Simulation summary

At the PET-OMat-S+D3(BJ) (machine-learned potential) level, Cd4AsPCl2 [P1] shows a bulk modulus of 20 GPa.

According to DFT-PBE, Ti2WCr2B5 [R-3m] has a cell parameter a of 3.084 Å and a c of 37.68 Å.

According to WC, tetragonal perovskite KNbO3 (remark: doubtful) has a harmonic mean of the directional hole effective masses of 1.458 mₑ.

At the DFT (LDA) level, LiInO2 [R-3m] shows an average volume per atom of 11 Å³/atom.

At the DFT (LDA) level, Co2PdNi [Cmmm] (remark: doubtful: it includes the strain energy of another functional's geometry) shows a ΔHf of 0.1 eV atom⁻¹.

According to MACE-MPA-0 (machine-learned potential), LaTi2AlO6 [Pmn21] has a lowest ω_opt(Γ) (< 0 if imaginary) of -152.6 cm-1.

According to DFT-PBEsol, K3InCl6 [Fm-3m] (at 4.5 GPa) has an average volume per atom of 27 Å³/atom. When K3InCl6 (P21/c) at ambient pressure is measured, the volume is 27.65 Å³/atom (295 K, diffraction).

According to BLYP+U, NiHgF3 [Pm-3m] (spins ferromagnetic) has an average DOS within approximately ±0.4 eV of the Fermi level of 0.343 states/eV per atom, a spin polarization near the Fermi level of 1.43 % and a largest atomic spin magnetic moment of 1.895 Bohr magnetons.

According to DFT-PBE, GeSi5C6 [P3m1] (-4.5% biaxial strain in the (0001) plane) has a strain perpendicular to the (0001) plane of 1.017 %.

According to DFT-PBEsol, NiAg2Cu4 [I4mm] (-4.5% biaxial strain in the (001) plane) has an average DOS within approximately ±0.2 eV of the Fermi level of 0.408 states/eV per atom and an E_strain of 10.15 meV atom⁻¹.

According to DFT-PBEsol, SrMg2N2 [P4mm] (-1% uniaxial strain along [100]) has an average volume per atom of 16 Å³/atom.

According to DFT (LDA), AlB5N6 [Cm] (remark: doubtful) has a CBM effective mass of 0.50 mₑ.

At the DFT-PBE level, CsCl-type MnZn (remark: not the ground state) shows a theoretical energy band gap of 0.0 eV.

According to PET-MAD-S 1.6+D3(BJ) (machine-learned potential), Cd2ZnS2Se [Imm2] (-3.6% uniaxial strain along [010]) has an average volume per atom of 24 Å³/atom.

According to CHGNet 0.3.0 (machine-learned potential), Na2TaNbO6 [R3] has an average volume per atom of 12 Å³/atom.

At the DFT-PBEsol level, In4Al2Sb3As3 [Pmm2] shows a ΔHf of -0.1 eV atom⁻¹.

According to DFT-PBEsol, InGaAlAs3 [P3m1] has a bulk modulus of 65 GPa.

At the r2SCAN+rVV10 level, CoNi2 [P-3m1] (+6.75% shear strain between [1-100] and [0001]) shows an average DOS within approximately ±0.2 eV of the Fermi level of 1.004 states/eV per atom, an average band velocity magnitude at EF of 3.584 10⁵ m/s, a spin polarization near the Fermi level of -72.65 % and a largest atomic spin magnetic moment of 1.921 Bohr magnetons.

At the DFT-PBE level, AlN [P63/mmc] (started as NiAs type) shows a ΔHf of -1.1 eV atom⁻¹. Experimentally, AlN (P63mc) has a formation enthalpy of -318 kJ/mol (298.15 K).

According to DFT-r2SCAN, rutile-type WO2 (remark: without LO-TO splitting) has an ω_max(Γ) of 722 cm-1.

At the HSE06@PBE level, LiSrGaP2 [I-4m2] shows a theoretical energy band gap of 1.4 eV.

At the DFT (LDA) level, a sheet of MoSeTe shows an electron affinity of 4.2 eV.

According to rSCAN, ZnPbPAs [P3m1] (remark: doubtful: it includes the strain energy of another functional's geometry) has a ΔHf of -0.1 eV atom⁻¹.

At the DFT-PBEsol level, Fe2InP [P21] (-2.4% biaxial strain in the (100) plane) shows a magnetic moment of 0.5 Bohr magnetons per atom.